Task: estimate the r2SCAN+rVV10 result for Th3O2N2Se (R-3m).
Answer: atomic volume 18.0 Å^3/atom

Task: estimate the r2SCAN result for Ba2Pd3Tl (R-3m).
Answer: atomic volume 23.9 Å^3/atom

Q: What does r2SCAN+rVV10 give for LaWO4Cl (Pnma)?
A: The atomic volume is 15.7 Å^3/atom.

Task: estimate the r2SCAN result for magnesium metasilicate (P-1).
Answer: atomic volume 10.9 Å^3/atom
Measurements on MgSiO3 (Pbca) find a volume of 10.42 Å³/atom (diffraction).

Q: What does PBE give for Lu2C (R-3m)?
A: The atomic volume is 20.7 Å^3/atom.

Q: What does r2SCAN+rVV10 give for orthorhombic BaZn2As2?
A: The atomic volume is 22.8 Å^3/atom.
When it is measured, the volume is 23.19 Å³/atom (diffraction).

Task: estimate the r2SCAN result for OsAl12 (Im-3).
Answer: atomic volume 16.0 Å^3/atom

Q: What does r2SCAN give for TmAuO2 (P63/mmc)?
A: The atomic volume is 15.7 Å^3/atom.

Task: estimate the r2SCAN+rVV10 result for Ba2IrPtGa2 (P4mm).
Answer: atomic volume 24.5 Å^3/atom

Q: What does PBE give for polydymite (trinickel tetrasulfide)?
A: The atomic volume is 15.1 Å^3/atom.
Experimentally, Ni3S4 (Fd-3m) has a volume of 15.10 Å³/atom (diffraction).

Task: estimate the r2SCAN result for AlHF2 (Cc).
Answer: atomic volume 10.2 Å^3/atom

Task: estimate the r2SCAN+rVV10 result for 1T'-tantalum ditelluride.
Answer: atomic volume 26.7 Å^3/atom
Measurements on it find a volume of 26.32 Å³/atom (diffraction).